MgSiN2 (P-6m2) / LDA / mean atomic volume: 13 Å3/atom
PdPtCo2 (Pmmm) / PET-OMat-S (machine-learned potential) / mean atomic volume: 13 Å3/atom
Ti2SrBaO6 (Fm-3m), (001) in-plane biaxial strain of +1% / MACE-MPA-0 (machine-learned potential) / mean atomic volume: 13 Å3/atom
SnZrSrPbO6 (P4/mmm) / GGA-PBE / mean atomic volume: 14 Å3/atom
AlGa2In3As6 (Cm) / PET-OMAD-S (machine-learned potential) / mean atomic volume: 25 Å3/atom
CdZnO2 (P-4m2), +1.5% uniaxial strain along [100] / CHGNet 0.3.0 (machine-learned potential) / mean atomic volume: 15 Å3/atom
Rb2CsScF6 (I4/m) / PET-MAD-S 1.6+D3(BJ) (machine-learned potential) / mean atomic volume: 20 Å3/atom
4H-ZnS, (0001) in-plane biaxial strain of -1.5% / Stillinger-Weber (force field) / mean atomic volume: 20 Å3/atom; vs experiment: unstrained ZnS (4-layer polytype, P63mc): volume = 19.81 Å³/atom (diffraction)
Fe6TiSi6 (Cmmm) / PET-OMat-S (machine-learned potential) / mean atomic volume: 12 Å3/atom
Hg3S2Se (P3m1) / Stillinger-Weber (force field) / mean atomic volume: 26 Å3/atom
VWO4 (Cmmm), at a pressure of 8 GPa / RPBE / mean atomic volume: 10 Å3/atom
Hg4S2TeSe (P-4m2) / CHGNet 0.3.0 (machine-learned potential) / mean atomic volume: 30 Å3/atom
K2Be2AsSb (P-6m2) / SCAN / mean atomic volume: 25 Å3/atom
Ruddlesden-Popper Sr2ZrO4 (I4/mmm), -2.4% uniaxial strain along [001] / LDA / mean atomic volume: 15 Å3/atom
ZnCdTe2 (P-4m2), +3.6% biaxial strain in the (001) plane / LDA / mean atomic volume: 30 Å3/atom
NiTe (R-3m) / PBE+D3(BJ) / mean atomic volume: 19 Å3/atom; vs experiment: NiTe (P63/mmc): volume = 18.15 Å³/atom (diffraction)